Calculated properties

We ran GGA-PBEsol on Sc5In2N7 (C2/m) and found that its lattice constant a is 13.97 Å, its b is 3.212 Å, its c is 7.802 Å, its D_calc is 5.650 g cm⁻³, its ⟨d_NN⟩ is 2.232 Å and its β angle of the conventional unit cell is 111.9 degrees.
When InLaSb (I41md, no. 109) is calculated with revPBE, the mean density of states in a window of roughly ±0.2 eV centred on E_F is 0.444 states/eV per atom.
We ran DFT-LDA on Ge2Si (Imm2, no. 44) (at 8 GPa) and found that its lowest q = 0 optical phonon frequency ν_opt (minus sign if imaginary) is 81.13 cm^-1.
We ran PBEsol+D3(BJ) on AlIn2P3 (P3m1, no. 156) (remark: doubtful: it includes the strain energy of another functional's geometry) and found that its formation energy is -0.25 eV/atom.
When Ga3Li (Pm-3m, no. 221) (same cell size and shape as LiAl3) is calculated with PET-MAD-S 1.6 (machine-learned potential), the lowest q = 0 optical phonon frequency ν_opt (minus sign if imaginary) is 86.01 cm^-1.
When InGa3O6 (Cm) (+2.4% biaxial strain in the (100) plane) is calculated with GGA-PBE, the calculated band gap E_g is 1.33 eV. When (In0.25Ga0.75)2O3 (alloy) is measured, the band gap is 4.55 eV (PLD film).
We ran GGA-PBEsol on CoPt2Rh (C2/m, no. 12) (+1% uniaxial strain parallel to [001]) and found that its volume per atom is 13.8 A^3/atom.
We ran CHGNet 0.3.0 (machine-learned potential) on 4H-MnO3Sr ((0001) biaxial strain, ε = -3%) (remark: not the ground state) and found that its total energy per atom referenced to zero strain is 14.23 meV/atom and its average in-plane stress (tensile positive) is -6.394 GPa.
We ran MACE-MPA-0 (machine-learned potential) on MgO6Sn2Zn (R3, no. 146) and found that its volume per atom is 11.8 A^3/atom.
When BiKS2 (R-3m, no. 166) (same cell size and shape as TlBiS2) is calculated with PBE0@PBE, the calculated smallest direct gap is 3.079 eV. In the lab, unstrained BiKS2 (alloy, Fm-3m) shows a band gap of 1.23 eV (diffuse reflectance).
When CdCo3Mg2O6 (R3, no. 146) is calculated with GGA-PBEsol (remark: not the ground state), the D_calc is 4.947 g cm⁻³, the ⟨d_NN⟩ is 1.965 Å, the lattice constant a is 5.663 Å, the c is 15.73 Å and the average nearest-neighbor distance at the 4-coordinate Co site is 1.968 Å.
When AuMn4Zn3 (P4/mmm, no. 123) (-1% uniaxial strain parallel to [100]) is calculated with GGA-PBE, the volume per atom is 14.5 A^3/atom.
We ran GGA-PBE on rock-salt InN (Fm-3m) (at 3 GPa) and found that its K_0 is 173 GPa. Measurements on InN (rock-salt, Fm-3m) find a bulk modulus of 163 GPa (high-pressure phase, zero-pressure value, energy-dispersive XRD).
When MoSe4Sn (P2/m, no. 10) is calculated with rev-vdW-DF2, the lattice constant a is 5.726 Å, the b is 3.561 Å, the c is 6.918 Å, the D_calc is 6.254 g cm⁻³, the ⟨d_NN⟩ is 2.580 Å and the β angle of the conventional unit cell is 92.97 degrees.
When ScInN2 (P3m1) (-1% biaxial strain in the (0001) plane) is calculated with r²SCAN, the lowest q = 0 optical phonon frequency ν_opt (minus sign if imaginary) is 121.9 cm^-1 and the mean clamped-ion dielectric constant is 6.236.
We ran PBE0 on BGa2P4Sc (Pm, no. 6) and found that its calculated smallest direct gap is 2.384 eV.
We ran GGA-PBEsol on hexagonal close-packed Li and found that its elastic constant C13 is 4.56 GPa, its elastic constant C33 is 31.38 GPa, its elastic constant C44 is 4.13 GPa, its VRH Poisson's ratio is 0.345 and its longitudinal wave speed c_L in a polycrystal is 5.901 km/s. When Li (bcc, Im-3m) is measured, the Poisson's ratio is 0.362 (298 K, annealed) and the longitudinal speed of sound is 6030 m/s (293 K).
When AlAs4B2In (R3m, no. 160) is calculated with GGA-PBE (remark: doubtful: the result may have an error that comes from the set-up or the analysis), the average distance from the As site to the atoms in its nearest-neighbour shell is 2.297 Å.
We ran MACE-MPA-0 (machine-learned potential) on MnNbO4 (Cmmm, no. 65) (remark: not the ground state) and found that its Voigt–Reuss–Hill shear modulus is 66.15 GPa, its E_VRH is 174.0 GPa, its VRH Poisson's ratio is 0.316, its longitudinal wave speed c_L in a polycrystal is 7.058 km/s, its shear sound speed (polycrystalline) is 3.664 km/s and its Debye temperature from elastic wave velocities is 534.8 K.
When CdTe4Zn3 (P-43m, no. 215) is calculated with GGA-PBEsol, the effective mass of electrons is 0.08 m_e.
We ran GGA-PBE on Al3W (I4/mmm, no. 139) and found that its lowest q = 0 optical phonon frequency ν_opt (minus sign if imaginary) is 182.3 cm^-1.
When GdPtSb (F-43m) is calculated with r²SCAN, the lowest q = 0 optical phonon frequency ν_opt (minus sign if imaginary) is 115.6 cm^-1.
When CaCuOS (Pmmm, no. 47) is calculated with GGA-PBE, the volume per atom is 16.8 A^3/atom.
We ran PET-OMat-S (machine-learned potential) on InAlPSb (Pmm2) (-1.2% uniaxial strain along [001]) and found that its lowest q = 0 optical phonon frequency ν_opt (minus sign if imaginary) is 65.27 cm^-1.